With EAM (force field), we obtain for CoAgCu2 [P2/m] a cell volume per atom of 13.3 Å3/atom. With GGA-PBEsol, we obtain for TaN [I41md] a cell volume per atom of 10.6 Å3/atom. As measured, TaN (P6/mmm) has a volume of 11.31 Å³/atom (diffraction). With MACE-MPA-0 (machine-learned potential), we obtain for Ag₂Se [Fm3̄m] a cell volume per atom of 22.2 Å3/atom. Experiment gives Ag2Se (P212121) a volume of 19.86 Å³/atom (290 K, diffraction). With MACE-MPA-0 (machine-learned potential), we obtain for L10 PdPt [P4/mmm] a cell volume per atom of 15.4 Å3/atom.